ordered Hf0.5Zr0.5O2 (#7) (-2.4% isotropic strain within the (001) plane) was studied in DFT (PBEsol), where its lowest optical phonon frequency at Γ (imaginary shown as negative) equals 140.2 cm-1.
Within DFT (PBE), As2O7Si (#176) is found to have a ρ_calc of 3.581 g/cm^3, a mean nearest-neighbour distance of 1.717 angstrom, a lattice parameter a of 4.927 angstrom, a cell length c of 12.79 angstrom and a mean distance between the arsenic site and the 4 closest atoms of 1.712 angstrom.
Within HSE06@PBE, a nanosheet of Tl2O (thallium(I) oxide) is found to have an EA of 3.84 eV.
Within DFT (PBEsol), Mn3O4 (manganese(II,III) oxide) (#227) is found to have a cell volume per atom of 9.9 Å3/atom. Experimentally, Mn3O4 (I41/amd) has a volume of 11.16 Å³/atom (diffraction).
Within GFN1-xTB (tight binding), cubic boron arsenide is found to have a cell volume per atom of 13.1 Å3/atom. Experimentally, it has a volume of 13.63 Å³/atom (diffraction).
ordered Hf0.5Ti0.5N (#59) (+3% (001) biaxial strain, out-of-plane dimension fixed) was studied in DFT (PBEsol), where its N(E) within ~0.2 eV of E_F equals 0.394 states/eV per atom, its strain-induced change in total energy equals 36.57 meV atom⁻¹ and its half-trace of the in-plane stress tensor (compression negative) equals 17.77 GPa.
Within MS2, GeSe4Te (#65) (at a pressure of 1.5 GPa) is found to have a calculated band-gap energy of 0.00 eV.
CSi7 (Cm) was studied in DFT (PBEsol), where its cell volume per atom equals 17.2 Å3/atom.
Hf2O5Zn (#63) was studied in DFT (PBEsol), where its formation energy from the elements equals -3.05 eV per atom.
CdHgTe2 (P3m1) was studied in DFT (PBEsol), where its ρ_calc equals 6.846 g/cm^3, its mean nearest-neighbour distance equals 2.816 angstrom, its lattice parameter a equals 4.596 angstrom, its cell length c equals 7.533 angstrom and its mean distance between the tellurium site and the 4 closest atoms equals 2.818 angstrom.
A nanosheet of PtSe4V was studied in DFT (PBEsol) (remark: doubtful), where its N(E) within ~0.2 eV of E_F equals 0.372 states/eV per atom and its spin polarization near the Fermi level equals 63.66 %.
CdGa4MgO8 (#216) was studied in DFT (PBE), where its cell volume per atom equals 11.4 Å3/atom.
Within r2SCAN+rVV10, low cristobalite (silica) is found to have an energy difference ΔE with respect to the P213 phase of -8.21 meV atom⁻¹.
Within TPSS, CdHgS4Zn2 (#8) (-3% isotropic strain within the (100) plane) is found to have a directional harmonic mean hole mass ⟨1/m_h*⟩⁻¹ of 0.328 m_0.
cubic perovskite strontium ferrate(IV) (#221) was studied in DFT (PBEsol), where its lattice parameter a equals 3.795 angstrom, its ρ_calc equals 5.816 g/cm^3 and its mean nearest-neighbour distance equals 2.055 angstrom. In the lab, it shows a = 3.85 Å and a density of 5.488 g/cm³ (perovskite, from unit-cell volume).
Within DFT-LDA, TaNb2N3 (C2/m) (at 5 GPa) is found to have a N(E) within ~0.4 eV of E_F of 0.384 states/eV per atom.
Within SevenNet-0 (machine-learned potential), LiAuF6 (lithium hexafluoroaurate) (#148) (+0.8% isotropic strain within the (0001) plane) is found to have a strain-induced change in total energy of 0.117 meV atom⁻¹ and a half-trace of the in-plane stress tensor (compression negative) of 0.167 GPa.
Within r2SCAN meta-GGA, Hf3N8Si3 (#44) (remark: doubtful) is found to have a formation energy from the elements of -1.31 eV per atom.
N4NbTi3 (#123) was studied in SevenNet-l3i5 (machine-learned potential), where its c44 equals 92.40 GPa, its Hill-averaged Poisson ratio equals 0.324, its longitudinal wave velocity of the polycrystalline aggregate equals 8.632 km/s, its shear sound speed (polycrystalline) equals 4.402 km/s and its Debye temperature from elastic constants equals 682.0 K.
Within mBJ, Li2CdSnS4 (Pmn21) (+3% biaxial strain in the (010) plane, other dimensions held) is found to have an electron effective mass m* of 0.42 m_0.
Within HSE06@PBE, CdO6Sn2Zn (#146) is found to have a calculated band-gap energy of 2.90 eV.
Within r2SCAN meta-GGA, Li8O6W (#148) (remark: doubtful) is found to have a N(E) within ~0.4 eV of E_F of 0.429 states/eV per atom.
Ca2TaO4 (Cmce) was studied in r2SCAN meta-GGA, where its formation energy from the elements equals -3.07 eV per atom.
Au3CuSn4 (#164) was studied in PET-OMat-S (machine-learned potential), where its G_Hill equals 22.98 GPa, its VRH-averaged elastic modulus E equals 62.27 GPa, its c11 equals 93.74 GPa, its c12 equals 58.50 GPa, its c13 equals 53.23 GPa and its c33 equals 129.3 GPa.
Ti3VO8 (Cmmm) (+1.2% biaxial strain in the (001) plane) was studied in DFT (PBEsol), where its longest V–neighbour distance in the first coordination sphere equals 1.966 angstrom and its strain perpendicular to the (001) plane equals -0.757 %.
C3Mo2W (#187) (-1% uniaxial strain parallel to [1-100]) was studied in r2SCAN meta-GGA, where its lattice parameter a equals 2.896 angstrom, its cell length c equals 8.495 angstrom, its ρ_calc equals 11.01 g/cm^3, its mean nearest-neighbour distance equals 2.189 angstrom, its shortest C–neighbor distance in the first coordination shell equals 2.188 angstrom and its longest C–neighbour distance in the first coordination sphere equals 2.199 angstrom.
Within GFN1-xTB (tight binding), InGa2P3 (R3) (at 3 GPa) is found to have a cell volume per atom of 22.6 Å3/atom.
Within DFT (PBEsol), Pd2Au (Cmcm) is found to have a calculated band-gap energy of 0.00 eV.
Al2In4P3Sb3 (#156) was studied in MACE-MPA-0 (machine-learned potential), where its G_Hill equals 22.18 GPa, its VRH-averaged elastic modulus E equals 58.57 GPa, its c11 equals 90.38 GPa, its c12 equals 39.62 GPa, its c13 equals 34.17 GPa and its c33 equals 93.11 GPa.
Within DFT (PBE), O6Sr2TiZr (#123) (remark: doubtful) is found to have an electron effective mass m* of 0.66 m_0.
A nanosheet of WO2 (tungsten dioxide) was studied in DFT (PBEsol), where its lattice parameter a equals 2.807 angstrom, its mean nearest-neighbour distance equals 2.032 angstrom and its distance between the outermost atomic planes equals 2.451 angstrom.
Within MACE-MPA-0 (machine-learned potential), CuMg5O6 (#12) (remark: without LO-TO splitting) is found to have a highest phonon wavenumber at q = 0 (without LO–TO splitting) of 528 cm-1.